PW91 predicts that Rb₂PbCdCl₆ (P4/mmm) has a calculated band gap Eg of 1.01 eV.
r²SCAN gives ordered Sc₀.₅In₀.₅N (R3̄m) (+1.6% biaxial strain in the (0001) plane) a frequency of the lowest Γ-point optical mode (negative values denote imaginary frequencies) of 130.8 cm⁻¹, a ⟨ε∞⟩ of 8.306, a long-wavelength refractive index n∞ averaged over polarisation directions of 2.882 and a birefringence n∥ − n⊥ relative to the optic axis of -0.115.
In the lab, CuCrS2 (R3m) shows a volume of 16.20 Å³/atom (4 K, diffraction). PBEsol predicts that copper chromium disulfide (R3m) has an atomic volume of 15.6 Å³/atom.
PBE predicts that an isolated sheet of HfTiS₂Se₂ (+2.4% uniaxial strain along a shortest lattice vector) has an E_vac − E_CBM of 5.37 eV.
PBE predicts that LaY₂LuO₆ (Pm) has an electron band mass of 1.15 m_0.
HSE06@PBE predicts that a sheet of Ga2SeS (+3% biaxial strain in its plane) (remark: doubtful) has an E_vac − E_CBM of 3.79 eV.
PBE+D3(BJ) predicts that HgFI (P4̄m2) has an E_f of -0.96 eV atom⁻¹.
PBE predicts that Na3TaNb2O9 (P-3m1) (+3% biaxial strain in the (0001) plane) has a lattice constant a of 5.787 Å, a cell parameter along the c axis of 6.699 Å, a volumetric mass density of 4.955 g/cm³, an average nearest-neighbor distance ⟨dNN⟩ of 2.163 Å, a d_min(O–first shell) of 2.007 Å and a longest O–neighbour distance in the first coordination sphere of 2.013 Å.
PBE gives TiWCo₄ (F4̄3m) (+0.75% biaxial strain in the (111) plane) a lattice constant a of 6.640 Å, a volumetric mass density of 10.61 g/cm³, an average nearest-neighbor distance ⟨dNN⟩ of 2.466 Å, a d_min(Ti–first shell) of 2.735 Å, a longest Ti–neighbour distance in the first coordination sphere of 2.878 Å and a relative change in the (111) interplanar spacing of -0.526 %.
GFN1-xTB (tight binding) gives HfZr3Se8 (P-3m1) (+1.6% biaxial strain in the (0001) plane) (remark: doubtful: it relaxed to a cell whose proportions differ from the given one's by over 8%) an atomic volume of 25.2 Å³/atom.
PET-OMat-S (machine-learned potential) predicts that an isolated sheet of gallium monosulfide (-0.8% uniaxial strain in its plane, at right angles to a shortest lattice vector) (remark: without LO-TO splitting) has an ω_max(Γ) of 348 cm⁻¹.
PBE predicts that an isolated sheet of HfSnS₄ has a lattice constant a of 3.663 Å, a unit-cell edge length b of 6.437 Å, an average nearest-neighbor distance ⟨dNN⟩ of 2.565 Å and a vertical height h between the lowest and highest atoms of 2.927 Å.
PBEsol gives ordered Si₀.₅Ge₀.₂Sn₀.₃ (R3m) (at 1.5 GPa) (remark: doubtful) a density of states within about 0.2 eV of the Fermi energy of 0.139 states/eV per atom.
rev-vdW-DF2 predicts that Cr₂PtSe₂Te₄ (P3m1) (+1.5% biaxial strain in the (0001) plane) has a magnetic moment of 0.58 Bohr magnetons per atom.
PBEsol predicts that ordered W₀.₅Mo₀.₅Ru₃ (P6̄m2) (+1% biaxial strain in the (0001) plane) has a density of states within about 0.2 eV of the Fermi energy of 1.025 states/eV per atom, a strain-induced change in total energy of 5.304 meV atom⁻¹ and a mean biaxial stress (tension positive) of 6.284 GPa.
PBEsol gives Sn₂HgSeTe₂ (P3m1) a volumetric mass density of 7.623 g/cm³, an average nearest-neighbor distance ⟨dNN⟩ of 3.006 Å, a lattice constant a of 4.305 Å, a cell parameter along the c axis of 10.48 Å and a ⟨dNN⟩ (Hg site, 6-fold coordination) of 2.996 Å.
PET-OMAD-S (machine-learned potential) gives an isolated sheet of niobium(IV) sulfide (-3% uniaxial strain in its plane, at right angles to a shortest lattice vector) a strain-induced change in total energy of 6.548 meV atom⁻¹ and an in-plane uniaxial stress (+ tensile, − compressive) of -2.268 N/m.
PBE predicts that In₃GaAlSb₅ (P1) (P1 order with 40% unlike pairs) has an energy difference ΔE with respect to the Cm arrangement having 37% dissimilar-atom pairs of 0.275 meV atom⁻¹.
Experiment gives unstrained InF3 (R-3c) a band gap of 8.2 eV. HSE06@PBE predicts that indium trifluoride (Pm3̄m) (-3% biaxial strain in the (110) plane, other dimensions held) has a calculated band gap Eg of 6.13 eV.
LDA predicts that CaZn₃S₄ (P3m1) has a calculated direct band gap of 1.917 eV.
GFN1-xTB (tight binding) predicts that ZrWS₄ (P6̄m2) (remark: doubtful: it relaxed to a cell whose proportions differ from the given one's by over 8%; without LO-TO splitting) has an ω_max(Γ) of 389 cm⁻¹.
PBEsol predicts that a sheet of PbSnO2 (+1.5% uniaxial strain along a shortest lattice vector) has a calculated band gap Eg of 2.58 eV.
SevenNet-0 (machine-learned potential) predicts that Ca₂HfMnBi₄ (P4̄m2) (+1.5% biaxial strain in the (001) plane) has an atomic volume of 29.3 Å³/atom.
PBEsol gives Li4YTaO6 (C2) (+1.6% uniaxial strain along [100]) a longest O–neighbour distance in the first coordination sphere of 2.454 Å and an average transverse strain of -0.303 %.